Calculated properties

formula & space group & system & measured & theory & remark & highest optical phonon frequency at Γ [cm⁻¹] \\
\hline
monoclinic BiIn$_3$Se$_6$ & Pm & - & - & PET-OMat-S+D3(BJ) (machine-learned potential) & without LO-TO splitting & 198 \\
orthorhombic Cs$_2$GeP$_2$ & Ibam & - & - & HSEsol+SOC & without LO-TO splitting & 374 \\
trigonal CsTiO$_6$I & P312 & -3% (0001) biaxial strain & - & GGA-PBEsol & without LO-TO splitting & 692 \\
rhombohedral lithium hexachlorohafnate (Li$_2$HfCl$_6$) & R$\bar{3}$ & uniaxially strained by -3% along [11$\bar{2}$0], zero transverse strain & - & PET-OMat-S+D3(BJ) (machine-learned potential) & without LO-TO splitting & 344 \\
hexagonal Zr$_2$N$_2$Te & P6$_3$/mmc & -2% (0001) biaxial strain & - & HSE06 hybrid DFT & without LO-TO splitting & 599 \\
rhombohedral PtTe & R$\bar{3}$m & +1.6% (0001) biaxial strain & PtTe (R-3m): highest zone-centre phonon 185.1 cm⁻¹ (film, Raman) & rVV10 & without LO-TO splitting & 157 \\
rhombohedral Li$_3$TaSSe$_3$ & R3m & - & - & GGA-PBEsol & without LO-TO splitting & 447 \\
NiWO4 & P2/c & - & highest zone-centre phonon 891 cm⁻¹ (wolframite, monoclinic, powder, Raman) & HSE06 hybrid DFT & not the ground state; without LO-TO splitting & 915 \\
cubic MgScRuCu & F$\bar{4}$3m & - & - & GGA-PBEsol & without LO-TO splitting & 301 \\
tetragonal AgCuPS$_4$ & I$\bar{4}$ & -4.5% (001) biaxial strain & - & GGA-PBEsol & without LO-TO splitting & 517 \\
cubic Al$_2$RuCu & Fm$\bar{3}$m & - & - & GGA-PBEsol & without LO-TO splitting & 326 \\
cubic K$_2$TaBiO$_6$ & Fm$\bar{3}$m & - & - & DFT-LDA & without LO-TO splitting & 856 \\
hexagonal Nb$_3$Co$_2$Al$_3$ & P$\bar{6}$2m & at the lattice parameters of Nb$_3$Co$_2$In$_3$ & - & PET-OMat-S (machine-learned potential) & without LO-TO splitting & 243 \\
LT-zirconium(IV) molybdate & - & uniaxial strain ε = -2% along [001] & - & GGA-PBEsol & doubtful: the cell isn't fully relaxed; without LO-TO splitting & 1001 \\
rhombohedral Pb$_3$GeS$_4$ & R$\bar{3}$m & - & - & PET-MAD-S 1.6 (machine-learned potential) & without LO-TO splitting & 255 \\
tetragonal Ga$_2$NAs & P$\bar{4}$m2 & +3% [110]/[001] shear strain & - & PET-OMat-S (machine-learned potential) & without LO-TO splitting & 484 \\
rhombohedral Pb$_6$ZnS$_2$Se$_5$ & R3m & - & - & r2SCAN meta-GGA & without LO-TO splitting & 255 \\
monoclinic CdZn$_3$SSe$_3$ & Cm & - & - & HSE06 hybrid DFT & without LO-TO splitting & 292 \\
monoclinic In$_2$GeBr$_2$I$_2$ & C2/m & at the lattice parameters of In$_2$SnBr$_2$I$_2$ & - & GGA-PBEsol & without LO-TO splitting & 130 \\
orthorhombic PtTe$_5$ & Cmmm & under an applied pressure of 4.5 GPa & - & rVV10 & without LO-TO splitting & 153 \\
ZrSe2I2 & C2/m & - & - & rVV10 & without LO-TO splitting & 292 \\
monoclinic Sr$_4$YSc$_7$O$_{16}$ & Pm & under an applied pressure of 8 GPa & - & GGA-PBEsol & without LO-TO splitting & 677 \\
rhombohedral Ni$_4$Cu$_3$ & R3 & - & - & GGA-PBEsol & without LO-TO splitting & 277 \\
PbCdSTe & R3m & - & - & r2SCAN meta-GGA & without LO-TO splitting & 229 \\